C18H4Cl4As4S4 (P-1), -3% uniaxial strain along [001] by PET-OMat-S+D3(BJ) (machine-learned potential) → atomic volume 15 Å^3/atom
cubic V6OsCo (Pm-3) by SevenNet-l3i5 (machine-learned potential) → atomic volume 13 Å^3/atom
monoclinic Sn2Cu5S7 (C2), (100) biaxial strain, ε = +1.2% by WC → atomic volume 20 Å^3/atom; vs measured: unstrained Sn2Cu5S7 (C2): volume = 19.59 Å³/atom (293 K, diffraction)
cubic MgTaRuAu (F-43m) by r²SCAN → atomic volume 16 Å^3/atom
monoclinic Y2Ag6Al (C2/m) by PBEsol → atomic volume 20 Å^3/atom
V2Mn (I4/mmm) by OFR2 → atomic volume 12 Å^3/atom
triclinic MgIn7La4Pt2Li2 (P1), (001) biaxial strain, ε = -1% by PET-OMAD-S (machine-learned potential) → atomic volume 23 Å^3/atom
hexagonal Fe3Ni (P6_3/mmc), at 8 GPa by EAM (force field) → atomic volume 11 Å^3/atom